Calculated properties

We ran HSE06 on IrBaGe (space group #129) (-1.5% (001) biaxial strain) (remark: without LO-TO splitting) and found that its ω_max(Γ) is 253 1/cm. We ran PET-OMAD-S (machine-learned potential) on W₂Ta₃ (space group #166) (remark: without LO-TO splitting) and found that its ω_max(Γ) is 180 1/cm. We ran LDA on FeP₄ (space group #20) (remark: without LO-TO splitting) and found that its ω_max(Γ) is 536 1/cm. We ran r²SCAN on B19 RhMo (under uniaxial strain of +2.4% in the [010] direction) (remark: without LO-TO splitting) and found that its ω_max(Γ) is 216 1/cm. We ran HSE06 on cubic BiCaAu (remark: without LO-TO splitting) and found that its ω_max(Γ) is 175 1/cm. We ran PET-OMat-S (machine-learned potential) on ZrVGa (space group I4/mmm) (remark: without LO-TO splitting) and found that its ω_max(Γ) is 263 1/cm. We ran MACE-MPA-0 (machine-learned potential) on NiRhNb₆ (space group #200) (remark: without LO-TO splitting) and found that its ω_max(Γ) is 224 1/cm. When SnCl₃ (space group #12) (external pressure of 6 GPa) is calculated with PBEsol+D3 (remark: doubtful: the cells may differ in a second way, such as a distortion that only some of them made, so their differences needn't come from the stated change; without LO-TO splitting), the ω_max(Γ) is 363 1/cm. When Fe₃Co₂ (space group #12) ((001) plane strained biaxially by +2.4%, remaining dimensions unchanged) is calculated with PBEsol (remark: without LO-TO splitting), the ω_max(Γ) is 272 1/cm. When Hg₂ZnMgSeTe₃ (space group #25) is calculated with HSE06 (remark: without LO-TO splitting), the ω_max(Γ) is 255 1/cm. When WTi₄ (space group #166) is calculated with r²SCAN (remark: without LO-TO splitting), the ω_max(Γ) is 253 1/cm. We ran r²SCAN on wurtzite GaP (remark: without LO-TO splitting) and found that its ω_max(Γ) is 375 1/cm. Experiment gives GaP (F-43m) a highest zone-centre phonon of 364.8 cm⁻¹ (far-infrared ellipsometry). We ran PET-OMat-S (machine-learned potential) on GaCd₂KSe₄ (space group #82) (remark: without LO-TO splitting) and found that its ω_max(Γ) is 212 1/cm. We ran HSE06+D3(BJ) on SO₃ (space group #14) (+1.5% (001) biaxial strain) (remark: without LO-TO splitting) and found that its ω_max(Γ) is 1562 1/cm. We ran PBEsol on Ca₂Sr₆N₄Se (space group #160) ((0001) plane strained biaxially by +1.6%, remaining dimensions unchanged) (remark: without LO-TO splitting) and found that its ω_max(Γ) is 413 1/cm. We ran PET-OMat-S (machine-learned potential) on ZnNiLa₂ (space group #38) (external pressure of 4.5 GPa) (remark: without LO-TO splitting) and found that its ω_max(Γ) is 189 1/cm. When C16 NiZr₂ (+2.25% [110] uniaxial strain, lateral dimensions fixed) is calculated with PET-OMat-S (machine-learned potential) (remark: without LO-TO splitting), the ω_max(Γ) is 200 1/cm. We ran SevenNet-l3i5 (machine-learned potential) on Mg2LuAg (space group F-43m) (remark: without LO-TO splitting) and found that its ω_max(Γ) is 210 1/cm. We ran r²SCAN on ZnCu₂SiSe₂Te₂ (space group #42) (remark: without LO-TO splitting) and found that its ω_max(Γ) is 371 1/cm. When PdTi₂Sb₃ (space group #115) (at the lattice parameters of Hf₂PdSb₃) is calculated with HSE06 (remark: without LO-TO splitting), the ω_max(Γ) is 188 1/cm. When Cu₃Ni (space group #47) is calculated with PBEsol (remark: without LO-TO splitting), the ω_max(Γ) is 277 1/cm. We ran r2SCAN+D3(BJ) on HOF (space group P212121) (at 3 GPa) (remark: without LO-TO splitting) and found that its ω_max(Γ) is 3383 1/cm. We ran PET-MAD-S 1.6 (machine-learned potential) on SrPb2Se3 (space group P-3m1) (remark: without LO-TO splitting) and found that its ω_max(Γ) is 166 1/cm. When Mg₂GeO₄ (space group #74) (external pressure of 16 GPa) is calculated with r²SCAN (remark: without LO-TO splitting), the ω_max(Γ) is 873 1/cm. In the lab, Mg2GeO4 (Fd-3m) at ambient pressure shows a highest zone-centre phonon of 777 cm⁻¹ (powder, Raman).